[r2SCAN] triclinic Pd5RhTe4 (P1): incompressibility = 93 GPa
[r2SCAN+rVV10] cubic iridium(III) fluoride (IrF3) (Im-3), (2 1 1)-oriented surface: ionization energy = 7.34 eV
[HSE06] luzonite-type In3GaAs4 (P-43m): calculated band-gap energy = 0.50 eV [observed: In0.75Ga0.25As (alloy, F-43m): band gap = 0.57 eV (12 K, band-to-band photoluminescence peak)]
[HSE06] rhombohedral W2SeS3 (R3m): calculated direct gap Eg^dir = 2.15 eV, calculated E_gap with SO coupling = 1.41 eV
[r2SCAN] tetragonal Sc5MgCu4(1 2 1) surface (P4/m): surface energy γ = 1.42 J m⁻²
[r2SCAN+rVV10] CsBiTe2 (P63/mmc), (10-10) surface: surface energy γ = 0.34 J m⁻²
[r2SCAN+rVV10] monoclinic V2Mo2O11 (C2): calculated band-gap energy = 1.51 eV
[r2SCAN] tetragonal potassium metaaluminate (KAlO2) (I-42d): ΔHf = -2.82 eV/atom [observed: KAlO2 (Pbca): formation enthalpy = -1141 kJ/mol, or -2.956 eV/atom (298 K)]
[r2SCAN+rVV10] rhombohedral CoZr16Br31(01-15) surface (R3m): surface energy γ = 0.32 J m⁻²
[r2SCAN] monoclinic CaBiZnVO6(1 0 0) surface (P2_1/m): surface energy γ = 0.77 J m⁻²
[r2SCAN+DMFT at 600 K with a fixed double counting] B33 HfNi, double counting: fixed, kelvin: 600, wavelength: 633: paramagnetic gap from the DMFT optics calculation = 0.0 eV, DMFT reflectance at 633 nm = 56 %, absorption coefficient at a wavelength of 633 nm from dynamical mean-field theory = 66.4 per μm, ratio of DMFT to DFT optical spectral weight up to 0.5 eV = 100 %, DMFT solar absorptance of a flat metal surface = 40 %, DMFT luminous transmittance of a 10 nm thick metallic film = 23 %
[r2SCAN] orthorhombic RbAgZrS3 (Cmcm): calculated band-gap energy = 1.10 eV
[r2SCAN] orthorhombic Li2Nd2Ge3(0 0 1) surface (Cmcm): surface energy γ = 0.94 J m⁻²
[BEEF-vdW, on RPBE's structures] tetragonal Nb2SiP3(0 0 1) surface (P-4m2), slab: large: ΔE_ads of H* (DFT, BEEF-vdW) = -0.23 eV
[vdW-DF3-opt2] B1 lead monosulfide: crystallographic density Dx = 7.53 g/cm³, E_hull (compound itself excluded from the hull) = -314 meV atom⁻¹ [observed: density = 7.6 g/cm³ (rock salt, 300 K)]
[r2SCAN+rVV10] orthorhombic Cs6Li5AlAs2Te2S2(0 1 0) surface (Pccm): ionization potential (semilocal DFT) = 1.65 eV, EA (semi-local DFT) = -0.23 eV
[r2SCANh] PtSc15Ge8Se32 (C2/m) (remark: the magnetic order is undecided): maximum local magnetic moment = 0.38 Bohr magnetons, net magnetization = 0.01 T
[the study of a defect (r2SCAN, against HSE06's band edges)] chalcopyrite zinc germanium diphosphide (I-42d), Si dopant on a P site (Si_P): ΔHf of the defect at EF = E_VBM + Eg/2 in its most favorable growth limit = 1.25 eV
[r2SCAN] orthorhombic Mn2AlTe4 (Pnma): shear elastic modulus = 16 GPa, Young's modulus = 42 GPa
[PBEsol] orthorhombic Mg2Ta2Mo3N8(1 1 0) surface (Cmc2_1): surface energy γ = 2.55 J m⁻²
[HSEsol] wurtzite-derived zinc antimony nitride: magnetization M = 0.00 μB per atom
[r2SCAN+rVV10] triclinic TeSe3O (P1): crystallographic density Dx = 4.94 g/cm³, E_hull (compound itself excluded from the hull) = 111 meV atom⁻¹, cohesion energy = 2.92 eV/atom
[r2SCAN+U+rVV10] tetragonal copper(II) aluminate (CuAl2O4) (I4_1/amd), (1 1 0)-oriented surface: surface energy γ = 1.67 J m⁻²
[PBE0] triclinic Ba31O30(OH)Br (P1): crystallographic density Dx = 5.86 g/cm³, E_hull (compound itself excluded from the hull) = 24 meV atom⁻¹
[r2SCAN] PmAlO3 (Pnma): crystallographic density Dx = 6.96 g/cm³, E_hull (compound itself excluded from the hull) = -77 meV atom⁻¹
[r2SCAN] orthorhombic NaLi3Mg6W10N20 (Pmm2): incompressibility = 233 GPa
[RPBE] hexagonal Hf2GaC (P6_3/mmc), slab: large (remark: −0.53 eV on another face): RPBE adsorption energy of H = -1.32 eV
[r2SCAN+rVV10] orthorhombic copper(I) dicyanamide (CuC2N3) (Cmcm): V/N = 12.7 Å^3/atom
[r2SCAN+rVV10] orthorhombic HgZnGa3As3Se2 (Pmn2_1): shear elastic modulus = 34 GPa, Young's modulus = 88 GPa
[r2SCAN] CdIn32Sn8S31 (P1): ΔHf = -0.62 eV/atom
[r2SCAN] trigonal Hf3Co4Sb3 (P3m1) (remark: the magnetic order is undecided): maximum local magnetic moment = 1.49 Bohr magnetons, net magnetization = 0.20 T, absolute DOS spin polarization at EF = 90 %, energy change from FM to the most stable non-FM ordering = 4 meV per magnetic atom
[optB86b-vdW] trigonal germanium(II) sulfide (GeS) (P31c): V/N = 22.3 Å^3/atom [observed: GeS (Pnma): volume = 20.48 Å³/atom (diffraction)]